First-principles data

Within DFT-r2SCAN, IrAgS2 (P2_1/m, monoclinic) is found to have a shear modulus of 29 GPa and an E of 80 GPa.
CoV (Pm-3m, cubic) was studied in DFT-r2SCAN, where its mean formation energy of a set of vacancies equals 2.49 eV.
a (001)-oriented Sn2CuAs3 surface (Cc, monoclinic) was studied in RPBE, where its surface energy γ equals 0.5 J m-2.
Cs3As2Cl9 (Pnma, orthorhombic) was studied in r2SCAN+rVV10, where its D_calc equals 3.52 g/cm^3, its decomposition energy (negative if stable) equals -49 meV/atom and its energy of cohesion equals 3.05 eV per atom.
Within DFT-r2SCAN, a (10-12)-oriented NbHf2C3 surface (P-3m1, trigonal) is found to have a r2SCAN-calculated hydrogen adsorption energy ΔE_H of -0.30 eV.
a (102)-oriented Zn5Pd4La2 surface (Fmmm, orthorhombic) was studied in RPBE, where its E_vac − EF equals 3.6 eV.
Within DFT-r2SCAN, Rh15Te16 (P2/m, monoclinic) (remark: with most of the surface rearranged) is found to have an elongation of the equilibrium crystal habit of 1.17, an equilibrium crystal shape (ECS) flatness of 1.04, a relative area of the most exposed facet family in the Wulff construction of 48 %, a mean surface energy of the equilibrium morphology of 0.523 J m-2, an E_form (5 nm NP) of -0.272 eV per atom and a Wadell sphericity of the Wulff polyhedron of 0.90.
Within HSE06 with spin-orbit coupling, In4As3P (Pmm2, orthorhombic) is found to have an Eg,dir − Eg (HSE06+SOC) of 0.00 eV and a HSE06 energy gap without minus with spin-orbit interaction of 0.10 eV.
PdTa2S6 (C2/m, monoclinic) was studied in r2SCAN+rVV10, where its E_f equals -1.0 eV per atom.
SnHgAg2Te4 (I-4, tetragonal) was studied in r2SCAN+rVV10, where its net spin moment equals 0.0 μB/atom.
tsumgallite (GaO2H) was studied in DFT-HSE06, where its calculated minimum vertical gap between the valence and conduction bands equals 5.56 eV. As measured, GaO2H (Pnma) has a band gap of 4.9 eV (nanostructure, UV-vis absorption).
Within DFT-r2SCAN, In3Cu3O8 (C2/m, monoclinic) is found to have a shear modulus of 42 GPa and an E of 116 GPa.
Within DFT-r2SCAN, Al2SrO4 (P2_1/c, monoclinic) is found to have a bulk modulus of 92 GPa.
Pd24La2Na2As16O (Amm2, orthorhombic) (nonmagnetic calculation) was studied in DFT-r2SCAN, where its D_calc equals 8.89 g/cm^3, its energy of cohesion equals 4.03 eV per atom and its total density of states (TDOS) at EF equals 0.494 per eV per atom.
PrVO4 (I41/amd) was studied in the study of doping limits (r2SCAN, against HSE06's band edges), where its n-type doping limit (E_CBM − EF) equals -1.144 eV.
Within r2SCAN0, Nb2K4O7 (C2/m, monoclinic) is found to have a calculated minimum vertical gap between the valence and conduction bands of 6.65 eV, a calculated band gap with SOC of 6.65 eV, a D_calc of 3.01 g/cm^3 and a decomposition energy (negative if stable) of 57 meV/atom.